| Formula | Symmetry | Case | experimental value | Theory | Remark | Formation energy [eV per atom] |
|---|---|---|---|---|---|---|
| Y2CrMoCSi2 | Cm, no. 8 | - | - | r2SCAN+rVV10 | - | -0.6 |
| Hf3VN | Pm-3m | - | - | PET-OMat-S (machine-learned potential) | - | -0.6 |
| BaYCuS3 | Cmcm, no. 63 | - | - | DFT (r2SCAN) | - | -2.0 |
| BaAgCuBi2 | P4/nmm | - | - | hybrid DFT (HSE06) | - | -0.5 |
| MnNi2Zn | R-3m, no. 166 | - | - | DFT (r2SCAN) | not the ground state | -0.2 |
| MgTiCl6 | R-3 | - | - | DFT (LDA) | doubtful: it includes the strain energy of another functional's geometry | -1.8 |
| Sr2RhPt3Si4 | P-4m2, no. 115 | - | - | AM05 | - | -0.9 |
| HfWNbC3 | P3m1, no. 156 | - | - | MACE-MPA-0 (machine-learned potential) | - | -0.5 |
| Rb3OsS4 | I4/mmm, no. 139 | - | - | MACE-MPA-0 (machine-learned potential) | doubtful: it relaxed to a cell whose proportions differ from the given one's by over 8% | -0.5 |
| Fe6PtPdNi2 | P4mm | - | - | MACE-MPA-0 (machine-learned potential) | - | 0.0 |
| Sr2CaSn3O9 | Pm, no. 6 | - | - | DFT (r2SCAN) | - | -2.5 |
| Ge2Sn4Se5Te | P3m1, no. 156 | - | - | PET-OMAD-S (machine-learned potential) | - | -0.3 |
| YC | F-43m | - | - | DFT (r2SCAN) | - | 0.3 |
| Ta3MoC4 | Pm-3m, no. 221 | - | - | PET-MAD-S 1.6 (machine-learned potential) | - | -0.5 |
| GeWS2Se2 | P-3m1, no. 164 | - | - | r2SCAN+rVV10 | - | -0.3 |
| Co2AuSn | P4/mmm | - | - | PET-OMat-S (machine-learned potential) | - | 0.1 |
| PdAuAg2Sn6 | P2 | - | - | SCAN+rVV10 | doubtful: it includes the strain energy of another functional's geometry | 0.0 |
| Sc4WMn5 | P4/mmm, no. 123 | spins ferromagnetic | - | DFT-PBEsol | - | 0.1 |
| YInSe3 | R3m, no. 160 | - | - | r2SCAN+rVV10 | doubtful: it includes the strain energy of another functional's geometry | -1.4 |
| PtTe2 (platinum ditelluride) | P6_3/mmc, no. 194 | - | PtTe2 (P-3m1): formation enthalpy = -81 kJ/mol (powder, 298.15 K, calorimetry) | r2SCAN+D3(BJ) | - | -0.1 |
| SrLa2TiO6 | R-3 | - | - | SevenNet-l3i5 (machine-learned potential) | - | -3.2 |
| EuGe3 | P6_3/mmc, no. 194 | - | - | DFT-PBEsol | - | -0.5 |
| La2RuTiO6 | P4/mmm, no. 123 | - | - | DFT-PBEsol | - | -2.8 |
| KReF6 | R-3m, no. 166 | - | - | DFT-PBEsol | - | -2.4 |